Calculated properties

DFT-PBEsol run on cubic La3MgO in Pm-3m, No. 221, -1% strain applied along the [001] axis finished: V/N = 25.6 Å³ per atom
PET-OMat-S (machine-learned potential) run on orthorhombic SnCu2Te3 in Imm2, No. 44, external pressure of 2 GPa finished: V/N = 28.3 Å³ per atom
rVV10 run on trigonal Mo2VPb2Se10 in P-3m1, No. 164 finished: V/N = 23.7 Å³ per atom
PET-OMAD-S (machine-learned potential) run on MgIn2P2 in P63/mmc finished: V/N = 22.5 Å³ per atom
DFT-HSE06 run on orthorhombic Cu3AgRu2 in Amm2, No. 38, +1.5% strain applied along the [001] axis finished: V/N = 13.6 Å³ per atom
MACE-MPA-0 (machine-learned potential) run on tetragonal niobium tetratelluride (NbTe4) in P4/mcc, No. 124, under biaxial strain of -1.5% in the (100) plane finished: V/N = 28.8 Å³ per atom; vs experiment: unstrained NbTe4 (P4/mcc): volume 28.88 Å³/atom (diffraction)
r²SCAN-L run on hexagonal Bi2PdZr6 in P-62m, No. 189 finished: V/N = 22.8 Å³ per atom
AM05 run on tetragonal ordered GaTe0.5S0.5 in P4/mmm, No. 123 finished: V/N = 21.6 Å³ per atom
PET-OMat-S (machine-learned potential) run on hexagonal Al6Ga2Mn in P-62m, No. 189 finished: V/N = 16.0 Å³ per atom
DFT-r2SCAN run on monoclinic Ni4Au5 in C2/m, No. 12 (remark: doubtful) finished: V/N = 14.5 Å³ per atom
PET-OMat-S (machine-learned potential) run on MgZrAu in P4/nmm finished: V/N = 20.6 Å³ per atom
DFT-PBEsol run on Al4PAsSb2 in I-42m finished: V/N = 25.2 Å³ per atom